Computed values

According to r²SCAN+D3(BJ), tetragonal molybdenum dioxide has a crystallographic density Dx of 6.221 g/cm^3, a mean distance to the closest neighbouring atom of 1.995 Å, a lattice parameter a of 4.627 Å, a lattice parameter c of 3.191 Å and a shortest distance between molybdenum and a neighbouring atom of 1.995 Å. In experiments on it, a = 4.847, c = 2.814 Å (diffraction). In experiments on MoO2 (P21/c), the density is 6.534 g/cm³.
At the SevenNet-l3i5 (machine-learned potential) level, Ta2LiAgO6 [R3] shows a lowest Γ-point phonon frequency excluding acoustic modes (imaginary reported as negative) of 70.76 cm^-1.
According to DFT-PBEsol, ZnCdMg2O4 [P3m1] ((11-20) biaxial strain, ε = -2%) (remark: without LO-TO splitting) has a highest-frequency Γ mode without LO–TO splitting of 621 cm^-1.
According to SevenNet-0 (machine-learned potential), C [Fd-3m] has a volume of 5.7 Å³/atom. Experimentally, it has a volume of 5.67 Å³/atom (293 K, diffraction).
According to Stillinger-Weber (force field), Zn2HgCdS4 [P3m1] ((0001) biaxial strain, ε = -2%) has a volume of 21.7 Å³/atom.
According to MACE-MPA-0+D3(BJ) (machine-learned potential), Al3YO6 [R3] has a formation enthalpy of -3.31 eV per atom.
According to DFT (LDA), ordered Mg3P0.5As1.5 [R-3m] has a volume of 22.1 Å³/atom.
At the DFT (LDA) level, ordered GaP0.5As0.5 [R3m] (at the lattice parameters of In2PAs) (remark: doubtful) shows a Voigt–Reuss–Hill shear modulus of 33.88 GPa, a Young's modulus E in the Hill approximation of 67.26 GPa, a second-order elastic constant C11 of 68.61 GPa, a second-order elastic constant C12 of 0.68 GPa, a second-order elastic constant C13 of -3.15 GPa and a second-order elastic constant C33 of 72.92 GPa.
According to DFT-PBE, CrInO3 [R3c] ((10-10) biaxial strain, ε = +2%) has a net magnetic moment μ of 0.60 μB/atom.
According to DFT-PBEsol, a 2D sheet of PtSSe (strained -1.5% along both in-plane axes) has an EA of 4.36 eV.
According to r²SCAN+D3(BJ), ordered BeI1.25Br0.75 [P1] ((001) biaxial strain, ε = -0.5%) has a volume of 31.8 Å³/atom.
According to AM05, MoVN2 [P63/mmc] has a calculated bandgap energy of 0.00 eV.